{"formula": "Ga3In2P5 (100)", "sg": "Imm2, no. 44", "case": "8.0 Å thick layer", "xc": "WC", "IP [eV]": 5.32}
{"formula": "MgH4ZnO4", "case": "sheet", "xc": "DFT (LDA)", "IP [eV]": 4.17}
{"formula": "SnSiGe2", "sg": "R3m", "case": "(11-20) surface, 4.1 Å film, hydrogen-capped", "xc": "DFT-PBE", "IP [eV]": 4.95}
{"formula": "GeSi2 (11-20)", "sg": "P3m1, no. 156", "case": "H-terminated 3.9 Å slab", "xc": "rSCAN", "IP [eV]": 5.24}
{"formula": "In3Sb3Se2STe6", "case": "sheet", "xc": "PBEsol+D3", "remark": "doubtful", "IP [eV]": 5.41}
{"formula": "chalcopyrite copper indium selenide (110)", "case": "6.1 Å thick layer", "experiment": "CuInSe2 (I-42d): ionisation energy 5.65 eV (single crystal, (011) face, photoelectron spectroscopy)", "xc": "DFT (r2SCAN)", "IP [eV]": 5.32}
{"formula": "monoclinic gallium sesquioxide (100)", "case": "12.1 Å thick layer", "xc": "PW91", "IP [eV]": 7.07}
{"formula": "CsSbO2", "sg": "C2/c", "case": "(001) surface, 7.1 Å film", "xc": "DFT (LDA)", "IP [eV]": 4.64}
{"formula": "Ruddlesden-Popper dibarium stannate (001)", "case": "13.3 Å thick layer", "xc": "DFT-PBEsol", "IP [eV]": 3.78}
{"formula": "HgBe3S2Se2 (11-20)", "sg": "R3m, no. 160", "case": "9.1 Å thick layer", "xc": "DFT-PBEsol", "IP [eV]": 5.30}
{"formula": "GeSnO4 (001)", "sg": "P21/c, no. 14", "case": "7.7 Å thick layer", "xc": "DFT-PBE", "IP [eV]": 7.21}
{"formula": "GaAl2P2As (11-20)", "sg": "P3m1, no. 156", "case": "7.8 Å thick layer", "xc": "SCAN", "IP [eV]": 5.77}
{"formula": "Sn2GeSSe5", "case": "2D slab", "xc": "DFT (r2SCAN)", "remark": "doubtful", "IP [eV]": 6.31}
{"formula": "titanium(IV) oxide (TiO2)", "sg": "Pnma, no. 62", "case": "(010)-oriented surface, 7.5 Å thick layer", "experiment": "TiO2 (phase not stated): ionisation energy 7.3 eV", "xc": "DFT-PBEsol", "IP [eV]": 7.74}
{"formula": "Bi2Te2S", "sg": "R-3m, no. 166", "case": "2D slab, 2L", "xc": "DFT (r2SCAN)", "IP [eV]": 5.27}
{"formula": "Bi2AgCoY2 (11-20)", "sg": "R3m, no. 160", "case": "4.6 Å thick layer", "xc": "DFT-PBEsol", "IP [eV]": 3.62}
{"formula": "SbBr3", "sg": "C2/m", "case": "sheet, 2 layers", "xc": "hybrid DFT (HSE06)", "IP [eV]": 7.17}
{"formula": "GaAl5Sb6 (010)", "sg": "Cm, no. 8", "case": "6.6 Å thick layer", "xc": "DFT (r2SCAN)", "IP [eV]": 5.06}
{"formula": "PbSb2O6-type calcium metaantimonate (11-20)", "sg": "P-31m, no. 162", "case": "5.3 Å thick layer", "xc": "DFT-PBEsol", "IP [eV]": 7.29}
{"formula": "theta-aluminum(III) oxide (100)", "case": "5.7 Å thick layer", "xc": "DFT-PBEsol", "IP [eV]": 7.02}
{"formula": "GaIn5TeSe5", "case": "2D slab", "xc": "SCAN", "remark": "doubtful", "IP [eV]": 5.83}
{"formula": "SnPb4S2Te3 (11-20)", "sg": "R-3m, no. 166", "case": "8.8 Å thick layer", "xc": "BLYP", "IP [eV]": 4.42}
{"formula": "WZ indium monoarsenide (10-10)", "case": "3.7 Å thick layer", "experiment": "InAs (F-43m): ionisation energy 5.31 eV (photothreshold)", "xc": "DFT-PBEsol", "IP [eV]": 5.08}
{"formula": "SnPbO2", "sg": "I-4m2, no. 119", "case": "2D slab, 2L", "xc": "r²SCAN+rVV10", "IP [eV]": 4.49}
{"formula": "beta-trisilicon tetranitride (0001)", "sg": "P63/m, no. 176", "case": "4.4 Å thick layer", "xc": "DFT (LDA)", "IP [eV]": 6.12}
{"formula": "Ga2Al4TeSe5", "case": "2D slab", "xc": "DFT-PBE", "remark": "doubtful", "IP [eV]": 6.02}
{"formula": "ε-GaTe", "sg": "P-6m2", "case": "sheet, 3 layers", "experiment": "GaTe (C2/m): ionisation energy 4.95 eV", "xc": "hybrid DFT (HSE06)", "IP [eV]": 4.99}
{"formula": "Si3GeSn2 (010)", "sg": "Cm, no. 8", "case": "H-terminated 8.2 Å slab", "xc": "DFT-PBEsol", "IP [eV]": 4.53}
{"formula": "AlIn2As3 (010)", "sg": "Cc, no. 9", "case": "6.4 Å thick layer", "xc": "DFT-PBEsol", "IP [eV]": 5.02}
{"formula": "PtHfS4", "case": "2D slab", "xc": "r²SCAN+rVV10", "IP [eV]": 6.43}
{"formula": "hexagonal gallium mononitride (11-20)", "case": "8.0 Å thick layer", "experiment": "GaN (P63mc): ionisation energy 7.5 eV (p-type; sum of electron affinity and band gap)", "xc": "WC", "IP [eV]": 5.80}
{"formula": "BiSbSe3", "case": "sheet", "xc": "PBE+D3(BJ)", "IP [eV]": 5.62}